We ran MACE-MPA-0 (machine-learned potential) on rhombohedral Ti2CAs (#166) and found that its bulk modulus is 166 GPa.
We ran GFN1-xTB (tight binding) on gallium nitride (GaN) and found that its volume is 13.0 Å³ per atom. In the lab, it shows a volume of 11.52 Å³/atom (diffraction).
We ran PET-MAD-S 1.6 (machine-learned potential) on TiTaAl2 (P4/mmm) and found that its elastic constant C44 is 108.7 GPa, its Poisson's ratio (Hill average) is 0.334, its longitudinal speed of sound in a polycrystal is 5.161 km/s, its transverse speed of sound in a polycrystal is 2.580 km/s and its elastic Debye temperature is 339.7 K.
When tetragonal thallium indium diselenide (#140) is calculated with HSE06@PBE, the theoretical smallest direct gap is 1.127 eV. Measurements on TlInSe2 (I4/mcm) find a smallest direct gap of 1.36 eV (TlSe type, single crystal, forbidden direct transition, extrapolated to zero pressure, optical absorption).
We ran PBEsol on TiSiC2 (R3m) (+1% biaxial strain in the (0001) plane) and found that its lowest optical phonon at the zone centre (negative if imaginary) is 169.3 cm⁻¹, its mean lattice thermal conductivity at 300 K is 102.1 W/(m K), its lattice thermal conductivity across the c axis at 300 K is 123.2 W/(m K), its lattice thermal conductivity along the c axis at 300 K is 59.80 W/(m K) and its mean lattice thermal conductivity at 300 K with a single isotope of each element is 112.9 W/(m K).
We ran PBE on B2 cobalt aluminide and found that its density of states within about 0.2 eV of the Fermi level is 0.453 states/eV per atom, its mean Fermi velocity is 3.125 10⁵ m/s, its Drude plasma energy (mean over directions) is 3.961 eV and its resistivity times mean free path, ρλ (mean over directions) is 17.31 10⁻¹⁶ Ω m².
We ran WC on trigonal VTaCN (#156) (using the TaNbCN cell parameters) and found that its magnetic moment is 0.23 μB per atom.
When rhombohedral In2ScYN4 (#166) is calculated with PBEsol, the bulk modulus is 184 GPa.